CuO (cupric oxide) (space group P-1) (temperature: 300) was studied in self-consistent phonons (a learned potential corrected by r2SCAN+U, on DFT's structure as the potential relaxed it when warm), where its lowest static frequency in the superlattice at 300 K by SCPH in a potential corrected to r2SCAN+U equals 54 cm⁻¹, its static frequency of the softest mode that doubles the cell at 300 K by SCPH in a potential corrected to r2SCAN+U equals 54 cm⁻¹, its static frequency of the lowest optical mode at Γ at 300 K by SCPH in a potential corrected to r2SCAN+U equals 71 cm⁻¹, its static frequency of the lowest optical mode at Γ, if it's polar, at 300 K by SCPH in a potential corrected to r2SCAN+U equals 71 cm⁻¹, its anharmonicity σ, with zero-point motion, at 300 K by SCPH in a potential corrected to r2SCAN+U equals 0.22 and its volume at 300 K by SCPH in a potential corrected to r2SCAN+U equals 10.13 Å³ per atom. Measurements on CuO (C2/c) find a volume of 10.13 Å³/atom (diffraction). MnFe3O4 (space group P-1) (temperature: 300) was studied in self-consistent phonons (a learned potential corrected by r2SCAN+U, on DFT's structure as the potential relaxed it when warm), where its lowest static frequency in the superlattice at 300 K by SCPH in a potential corrected to r2SCAN+U equals -61 cm⁻¹, its static frequency of the softest mode that doubles the cell at 300 K by SCPH in a potential corrected to r2SCAN+U equals -61 cm⁻¹, its static frequency of the lowest optical mode at Γ at 300 K by SCPH in a potential corrected to r2SCAN+U equals 127 cm⁻¹, its static frequency of the lowest optical mode at Γ, if it's polar, at 300 K by SCPH in a potential corrected to r2SCAN+U equals 127 cm⁻¹, its anharmonicity σ at 300 K by SCPH in a potential corrected to r2SCAN+U equals 0.34 and its volume at 300 K by SCPH in a potential corrected to r2SCAN+U equals 10.58 Å³ per atom.